Calculated properties

PBEsol predicts that YInO3 (R32, #155) has a total (electronic + ionic) dielectric constant of 15. Measurements on YInO3 (P63cm) find a static permittivity of 10 (295 K, impedance spectroscopy). WC gives Li4Ru3NiO8 (R-3m, #166) a density of states within about 0.4 eV of the Fermi energy of 0.452 states/eV per atom, a spin polarization near the Fermi level of -50.59 % and a highest spin magnetic moment among all atomic sites of 1.578 μB. r2SCAN predicts that hexagonal Ni3N (+2% biaxial strain in the (0001) plane) has a density of states within about 0.2 eV of the Fermi energy of 0.529 states/eV per atom, a total energy per atom referenced to zero strain of 6.259 meV per atom and a mean in-plane stress σ_∥ (positive = tensile) of 5.255 GPa. PET-OMat-S (machine-learned potential) gives ordered Y3Sc0.5In0.5N4 (P2/m, #10) (+1% biaxial strain in the (001) plane) an average volume per atom of 14 Å^3/atom. LDA gives Pt an average volume per atom of 15 Å^3/atom. When it is measured, the volume is 15.08 Å³/atom (diffraction). PBEsol predicts that a 2D form of AsSbSe3 (remark: without LO-TO splitting) has a highest optical phonon frequency at Γ of 234 cm⁻¹. r2SCAN predicts that MnP-type NiSi (-1% biaxial strain in the (001) plane) has a maximum first-shell bond length around nickel of 2.693 angstrom and an ε_zz (z normal to the (001) plane) of 0.880 %. AM05 predicts that BaFe2S4 (I4/m) (-0.5% uniaxial strain along [001]) (remark: doubtful: the average over energy may be far from the value at the Fermi level itself, and can even change the other way) has a density of states within about 0.2 eV of the Fermi energy of 0.676 states/eV per atom. rev-vdW-DF2 gives Sc2Ge2Te5 (P3m1) (P3m1 order with 14% unlike pairs) a crystal density of 5.636 g cm⁻³ and a mean NN distance of 2.842 angstrom. LDA gives Cd3SSe2 (P-3m1) (at 3 GPa) an average volume per atom of 20 Å^3/atom. PET-OMat-S (machine-learned potential) predicts that Ba6N2PSb (P4/mmm, #123) has an average volume per atom of 33 Å^3/atom. r2SCAN gives Ga6AlP3As4 (R3m, #160) (+3% uniaxial strain along [11-20], other dimensions held) a CBM effective mass of 0.19 m₀. r2SCAN gives ordered W0.5Mo0.5 (Cmmm, #65) (-1% biaxial strain in the (001) plane) (remark: doubtful: the k-mesh, or the interpolation on it, may be too coarse) a density of states within about 0.2 eV of the Fermi energy of 0.518 states/eV per atom. PBEsol predicts that SrPbHfTiO6 (I-4) (remark: doubtful) has a CBM effective mass of 0.82 m₀. PET-OMat-S (machine-learned potential) predicts that ZrWN2 (P-6) (-3% biaxial strain in the (0001) plane) has a total energy per atom referenced to zero strain of 39.09 meV per atom and a mean in-plane stress σ_∥ (positive = tensile) of -17.81 GPa. PBEsol gives Mg2Zn2Se3Te (Pm) a crystal density of 4.399 g cm⁻³, a mean NN distance of 2.494 angstrom, a unit-cell edge length a of 6.813 angstrom, a unit cell dimension b of 4.176 angstrom, a c lattice constant of 7.218 angstrom and a β (conventional cell) of 90.00 deg. PET-OMat-S (machine-learned potential) gives LaPdFeGe2 (F222, #22) an average volume per atom of 19 Å^3/atom. PET-OMat-S (machine-learned potential) gives Fe5Pt2Ni3 (P4/mmm, #123) (+1% biaxial strain in the (001) plane, other dimensions held) a total energy per atom referenced to zero strain of 3.320 meV per atom and a mean in-plane stress σ_∥ (positive = tensile) of 3.950 GPa. PBEsol gives Fe3Co2Mn (P-3m1, #164) (+1.5% biaxial strain in the (0001) plane) a density of states within about 0.2 eV of the Fermi energy of 0.966 states/eV per atom, a spin polarization near the Fermi level of 31.26 %, a highest spin magnetic moment among all atomic sites of 2.557 μB, a total energy per atom referenced to zero strain of 6.131 meV per atom and a mean in-plane stress σ_∥ (positive = tensile) of 6.026 GPa. r2SCAN gives V6AlSiC4 (P-6m2, #187) a density of states within about 0.4 eV of the Fermi energy of 0.529 states/eV per atom. MACE-MPA-0 (machine-learned potential) predicts that Cr5Te8 (C2/m, #12) (+2% biaxial strain in the (001) plane) (remark: doubtful: it relaxed to a cell whose proportions differ from the given one's by over 8%) has a total energy per atom referenced to zero strain of 4.753 meV per atom and a mean in-plane stress σ_∥ (positive = tensile) of 1.425 GPa. PBEsol gives WGeC2 (P3m1, #156) (remark: doubtful: it includes the strain energy of another functional's geometry) a formation energy from the elements of 0.6 eV/atom. PBEsol predicts that cubic HfO2 (Fm-3m, #225) has a bulk elastic modulus of 244 GPa. When HfO2 (PbCl2 type, Pnma) is measured, the bulk modulus is 340 GPa. PBE gives WN (I4/mmm, #139) a unit-cell edge length a of 2.834 angstrom, a c lattice constant of 12.25 angstrom, a crystal density of 13.36 g cm⁻³, a mean NN distance of 2.090 angstrom, a minimum first-shell distance around W of 2.090 angstrom and a maximum first-shell bond length around tungsten of 2.090 angstrom. When WN (phase not stated) is measured, the density is 15940 kg/m³, or 15.94 g/cm³.